[LDA] ordered MoSe₀.₅S₁.₅, freestanding sheet, -0.8% biaxial strain in its plane: mean NN distance = 2.388 Å, height difference Δz between the highest and lowest atoms = 3.272 Å, smallest first-neighbour distance of molybdenum = 2.364 Å, d_max from Mo to its first coordination shell = 2.494 Å
[PET-MAD-S 1.6 (machine-learned potential)] tetragonal H₆Sr₂Zn (space group #139) (remark: without LO-TO splitting): ω_max(Γ) = 1432 cm-1
[PET-MAD-S 1.6 (machine-learned potential)] rhombohedral Al₅As₂NP₂ (space group #160): incompressibility = 86 GPa
[r2SCAN] trigonal Al₂As₃In (space group #156), -2% biaxial strain in the (0001) plane: ε_zz (z normal to the (0001) plane) = 1.056 %
[PBE+D3(BJ)] trigonal Ga₄SSe₇Tl₄ (space group #156) (remark: doubtful: the gap is so narrow that the bands may be crossed or inverted): theoretical lowest direct band-gap energy E_dir = 0.143 eV
[HSE06@PBE] monoclinic Al₃La₃N₂O₆ (space group #8), +2.4% uniaxial strain along [001]: theoretical lowest direct band-gap energy E_dir = 3.723 eV
[PBE+D3(BJ)] monoclinic AgCl₄In (space group #12) (remark: without LO-TO splitting): ω_max(Γ) = 280 cm-1
[PBEsol] trigonal C₂Si (space group #164), -1% biaxial strain in the (0001) plane: lowest ω_opt(Γ) (< 0 if imaginary) = 198.3 cm-1
[PET-OMAD-S+D3(BJ) (machine-learned potential)] trigonal Ga₅In₃S₂Se₆ (space group #156) (remark: without LO-TO splitting): ω_max(Γ) = 316 cm-1
[PBEsol] orthorhombic Pt₂Si (space group #62): cell volume per atom = 14.5 Å³/atom; vs experiment: Pt2Si (I4/mmm): volume = 15.49 Å³/atom (diffraction)
[PBEsol+D3] cubic perovskite Cl₃CsTl (space group #225), +3% uniaxial strain along [111]: reciprocal of the direction-averaged inverse hole effective mass = 0.504 m0
[GFN1-xTB (tight binding)] monoclinic ordered Ge₀.₂Si₀.₈C (space group #8), +3% uniaxial strain along [010]: cell volume per atom = 11.7 Å³/atom
[r2SCAN] NbCoCu (space group Imma): spin polarization near E_F = 0.65 %, maximum local spin moment = 1.695 μB
[r2SCAN] rhombohedral ordered Ti₀.₅Zr₀.₅O₂ (space group #166), at 5 GPa (remark: doubtful): electron effective mass m* = 2.04 m0
[PBEsol] trigonal HgPbSeTe (space group #156): ΔE_f = -0.14 eV per atom
[PBE] cubic C₇Si (space group #215), +1% biaxial strain in the (001) plane: lowest ω_opt(Γ) (< 0 if imaginary) = 522.3 cm-1, ⟨ε_∞⟩ = 6.543